Computed values

Within r²SCAN, TiNb2CN2 (Pm) is found to have a density of 6.675 g/cm³, a mean distance to the nearest neighbour of 2.091 Å, a lattice constant a of 5.124 Å, a lattice constant b of 2.892 Å, a lattice constant c of 5.260 Å and a β of the conventional cell of 119.1 °.

BaSrTi2O6 (barium strontium titanium oxide) (P4/mmm) (periodic 1/1 multilayer) was studied in rigid-ion Morse (force field), where its volume equals 12.4 Å³ per atom.

Within r²SCAN, SnAlNi2Cu3Ag (Pmm2) (periodic 2/2 multilayer) is found to have a theoretical band gap of 0.00 eV.

TiSe2 (titanium selenide) (I-42d) was studied in GGA-PBEsol, where its volume equals 26.9 Å³ per atom. When TiSe2 (P-3m1) is measured, the volume is 21.80 Å³/atom (diffraction).

Within LDA, the Ir-Pt compound IrPt (R-3m) (periodic 1/1 multilayer) is found to have a resistivity times mean free path, ρλ (along c) of 3.870 10⁻¹⁶ Ω m².

A two-dimensional structure of MoTe2 (molybdenum telluride) was studied in HSE06@PBE, where its ionization potential equals 4.94 eV.

Within EAM (force field), face-centered cubic Au is found to have a volume of 17.0 Å³ per atom. Experimentally, it has a volume of 16.96 Å³/atom (diffraction).

Within GGA-PBEsol, ordered CdSe0.5Te0.5 (P-4m2) is found to have a hole mass (harmonic mean over directions) of 0.119 m_e.

Within PBE+D3(BJ), Li2CuHgSb2 (P3m1) (3 + 3 superlattice) is found to have a volume of 20.6 Å³ per atom.

In3PSb2 (P3m1) was studied in HSE06, where its theoretical band gap equals 0.00 eV.

Within r2SCAN+D4, In2NSb (P-4m2) is found to have a density of states within about 0.4 eV of the Fermi level of 0.412 states/eV per atom.

Within PET-MAD-S 1.6 (machine-learned potential), the Mg-In-Nb compound MgInNb6 (P-4m2) (periodic 2/2 multilayer) is found to have a bulk modulus of 132 GPa.